Calculated properties

Compound, Symmetry, Functional, Birefringence, Real part of the refractive index, experimental value
Na2BeF4, Ama2, "r2SCAN, of the electrons alone, at long wavelengths", 0.004, 1.341, -
TiGeO3, R-3, "r2SCANh, of the electrons alone, at long wavelengths", 0.330, 2.213, -
trigonal Zn16Zr15TiN32, No. 156, "r2SCAN, of the electrons alone, at long wavelengths", 0.301, 2.842, -
orthorhombic Ba3Al2TiO4(BO3)2F2, No. 38, "r2SCAN, of the electrons alone, at long wavelengths", 0.065, 1.852, -
aeschynite-type calcium metaniobate, -, "r2SCAN, of the electrons alone, at long wavelengths", 0.284, 2.235, "CaNb2O6 (fersmite, Pbcn): refractive index 2.08 (at 589 nm, middle principal value, natural mineral, about 6 wt% rare-earth oxides and 2 wt% TiO2)"
tetragonal Zn2TeS, No. 122, "r2SCANh, of the electrons alone, at long wavelengths", 0.013, 2.531, -
rhombohedral Na2MgMnF6, No. 146, "HSE06, on the structure from r2SCAN+U, of the electrons alone, at long wavelengths", 0.001, 1.396, -
Mg2Ga2(CN2)5, P-1, "r2SCANh, of the electrons alone, at long wavelengths", 0.471, 1.782, -
rhombohedral strontium dithionate, No. 166, "r2SCAN, of the electrons alone, at long wavelengths", 0.103, 1.644, -
tetragonal hafnium zirconate, No. 115, "r2SCAN, of the electrons alone, at long wavelengths", 0.121, 2.214, -
trigonal ScMg3Al5C6, No. 157, "r2SCANh, of the electrons alone, at long wavelengths", 0.168, 2.753, -
TiSnO3, R3m, "HSE06, of the electrons alone, at long wavelengths", 0.254, 2.481, -
MgGa(CN2)2(OH), Cc, "r2SCANh, of the electrons alone, at long wavelengths", 0.514, 1.848, -
monoclinic metaboric acid, No. 9, "r2SCAN, of the electrons alone, at long wavelengths", 0.079, 1.655, "HBO2 (P-43n): refractive index 1.616 (powder, at 589 nm, grain immersion)"
monoclinic LiMgBS3, No. 9, "HSEsol, of the electrons alone, at long wavelengths", 0.152, 2.028, -
triclinic Cr4Ti5GeO18, No. 2, "HSE06, on the structure from r2SCAN+U, of the electrons alone, at long wavelengths", 0.150, 2.297, -
Al19CrO30, P1, "HSE06, on the structure from r2SCAN+U, of the electrons alone, at long wavelengths", 0.008, 1.773, -
MoTe2, P63/mmc, "HSE06+D3, of the electrons alone, at long wavelengths", 0.904, 4.053, "size of the birefringence 1.54 (roughly, negative, for light of 1,550 nm, by spectroscopic ellipsometry, on exfoliated multilayer flakes), refractive index 4.9 (2H, single crystal, in the basal plane, 77 K, long-wavelength limit, n-type)"
CaSi(BO3)2, R-3, "r2SCAN, of the electrons alone, at long wavelengths", 0.088, 1.723, -
cubic barium zirconium oxide, No. 221, "r2SCANh, of the electrons alone, at long wavelengths", 0.001, 2.069, -
monoclinic hafnium dioxide, No. 12, "PBE0, of the electrons alone, at long wavelengths", 0.068, 1.887, HfO2 (phase not stated): refractive index 1.95 (infrared)
monoclinic zinc tungsten oxide, No. 12, "r2SCANh, of the electrons alone, at long wavelengths", 0.263, 2.063, ZnWO4 (P2/c): refractive index 2.2
monoclinic TiNbVO6, No. 12, "HSE06, on the structure from r2SCAN, of the electrons alone, at long wavelengths", 0.094, 2.205, -
MgWO4, P-1, "r2SCAN+U, of the electrons alone, at long wavelengths", 0.242, 1.927, "MgWO4 (P2/c): refractive index 2.2027 (at 633 nm, greatest principal value, prism coupler)"